Computed values

crystal; symmetry; case; theory; volume [Å³ per atom]; experiment
Mg₂CdO₃; P3̄m1, #164; -; LDA; 10; -
ScPtPd₂; P4/mmm, #123; under an applied pressure of 15 GPa; mBEEF; 14; -
In₃Al₂P₂As₃; R3m, #160; biaxially strained by +0.5% in the (0001) plane; PBEsol; 25; -
KCuO; I4/mmm, #139; -; r2SCAN+D3(BJ); 19; volume 19.82 Å³/atom (diffraction)
WCo; Pmma, #51; -; MS-PBEl; 13; -
AuGeTaO5; C2/c; -; PBEsol; 14; -
cadmium thiogallate (CdGa₂S₄); -; -; r²SCAN; 23; volume 22.37 Å³/atom (diffraction)
FeSnF₆; R3̄, #148; -; r²SCAN; 14; volume 14.09 Å³/atom (diffraction)
K3GeSe3; C2/m; -; WC; 31; -
chalcopyrite AgGaS2; I-42d; -1.5% biaxial strain in the (110) plane; r²SCAN; 21; unstrained AgGaS2 (I-42d): volume 21.30 Å³/atom (diffraction)
1T-tantalum disulfide; -; -; HSE06+D3(BJ); 18; TaS2 (Fmm2): volume 35.06 Å³/atom (diffraction)
YSH; P6₃/mmc, #194; biaxially strained by +2% in the (112̄0) plane; HSE06; 15; -
Cd₄S₃Se; P4̄m2, #115; -; r²SCAN; 26; -
YbAgRuSi2; F222; -; PET-OMat-S (machine-learned potential); 17; -
NbAuAl; Cmcm, #63; -; HSE06; 17; -
RhPtIrAl₃; P4mm, #99; -; PBEsol; 14; -
SrCO3; Ama2; -; LDA; 13; SrCO3 (Pnma): volume 12.95 Å³/atom (diffraction)
Rb3TlCl4; I4/mmm; -; r²SCAN; 35; -
Cs₂LiInF₆; P3̄m1, #164; -; PET-OMAD-S (machine-learned potential); 18; -
chalcopyrite silver indium telluride; -; under an applied pressure of 0.5 GPa; r²SCAN; 34; AgInTe2 (I-42d) at ambient pressure: volume 33.02 Å³/atom (diffraction)
Sc2S2Te; Immm; -; PET-OMAD-S (machine-learned potential); 24; -
GaAl₃BSb₅; R3m, #160; -; r²SCAN; 27; -
Sc3Pd2Ni; P4/mmm; -2% uniaxial strain along [110]; PBEsol; 17; -
TiRhCoZn; F4̄3m, #216; under an applied pressure of 20 GPa; PET-MAD-S 1.6 (machine-learned potential); 12; -